* Y4MnFe3O12 (space group P2_1/c, No. 14): a test of r²SCAN's magnetic order (no splitting calculated) (remark: not an altermagnet) mean altermagnetic splitting in HSE06 0.000 eV
* Rb2CuVO4 (space group C2/c): r2SCAN energy of formation -2.06 eV/atom
* NiP2O6 (space group C2/c): r²SCAN+U volume 11.6 Å³/atom
* PtF2 (space group P2_1/c, No. 14): r2SCAN bulk modulus 59 GPa
* In2Ge2Te5 (space group P2_1/m, No. 11): r²SCAN+rVV10 net moment 0.00 μB/atom
* CuCo2Se3 (space group P-3m1, No. 164): r²SCAN+rVV10 density 6.64 g/cm³, energy above competing phases 90 meV/atom, cohesive energy 3.94 eV/atom, states at Fermi level 0.45 per eV per atom
* AgNiPS4 (space group C2/m, No. 12): r²SCAN+rVV10 density 4.03 g/cm³, energy above competing phases 78 meV/atom, cohesive energy 3.71 eV/atom
* Cs2BeMoO4 (space group I-4, No. 82): r2SCAN (remark: the magnetic order is undecided) net moment 0.25 μB/atom
* Ge2TcO6 (space group Pnnm, No. 58), (13-1) surface: r2SCAN surface energy 1.49 J/m2
* Cr2WO6 (space group P321, No. 150): r²SCAN+U shear modulus 114 GPa, Young's modulus 290 GPa
* CsMgAlF6 (space group Imma, No. 74), (101) surface: r2SCAN surface energy 0.63 J/m2
* ZnHfS3 (space group P2_1/m, No. 11), no spin: r²SCAN+rVV10 calculated least direct gap 1.35 eV
* Na3MoN3 (space group C2/m): SCAN net moment 0.00 μB/atom
* RhBi3 (space group Im-3, No. 204): r²SCAN+rVV10 energy of formation -0.17 eV/atom
* Cu2(O2)(SeO4) (space group P2/c): r²SCAN+rVV10 density 4.59 g/cm³, energy above competing phases 105 meV/atom, cohesive energy 3.69 eV/atom
* Sc2HfSi (space group P6_3/mmc, No. 194): r2SCAN net moment 0.61 μB/atom
* LiCa2Cu4FeO8 (space group P-4m2, No. 115): r²SCAN+U gain of the lowest order found, collinear or not, over the try's own 0.0 meV per magnetic atom, gain of a non-collinear order with the crystal held 0.0 meV per magnetic atom, gain of a non-collinear order over the lowest collinear one 0.0 meV per magnetic atom, gain of a non-coplanar order over the lowest flat or collinear one 0.0 meV per magnetic atom, lead of the lowest order, collinear or not, over parallel spins 32 meV per magnetic atom, magnetisation with spins free to turn 0.00 T
* Li2Fe2Ru2O9 (space group Pbcn, No. 60), (111) surface: r2SCAN (remark: perhaps lowered by a distortion) surface energy 1.23 J/m2
* Hg2CdO2 (space group C2/m, No. 12): r2SCAN energy of formation -0.66 eV/atom
* Ta2NiO4Se2 (space group C2/c): r2SCAN net moment 0.00 μB/atom
* keatite (SiO2) (space group P43212): PBE0 volume 14.2 Å³/atom; vs measured: volume 13.34 Å³/atom (diffraction)
* MgZnBeO3 (space group C2/c): r2SCAN density 4.04 g/cm³, energy above competing phases 98 meV/atom, cohesive energy 5.01 eV/atom
* Ni5Rh6Be5 (space group P4/mmm, No. 123): r2SCAN (remark: the magnetic order is undecided) net moment 0.00 μB/atom
* ordered Mg0.25Zn0.75O (space group Cm, No. 8): r2SCAN bulk modulus 143 GPa
* Al2As3F15 (space group P31m, No. 157): r2SCAN density 2.65 g/cm³, energy above competing phases 115 meV/atom, cohesive energy 4.24 eV/atom
* calcite-type SrCO3: r2SCAN bulk modulus 69 GPa; vs measured: SrCO3 (Pnma): bulk modulus 64 GPa (Brillouin scattering)
* GdZrO4 (space group P-1, No. 2): r2SCAN energy of formation -3.37 eV/atom
* Sr2AsN3 (space group Cmc2_1, No. 36), no spin: r2SCAN density 4.68 g/cm³, cohesive energy 4.10 eV/atom
* YBeSiBO6 (space group P-1, No. 2): DD-RSH-CAM with spin-orbit coupling calculated band gap 9.31 eV
* Ag2Zn3SiAs4 (space group P-1, No. 2): r²SCAN+rVV10 volume 20.3 Å³/atom
* Mn3Se2S (space group P-6m2, No. 187): r²SCAN+rVV10 net moment 0.00 μB/atom
* Mn4GaGeW2O12 (space group P-1, No. 2): r²SCAN+U energy of formation -2.00 eV/atom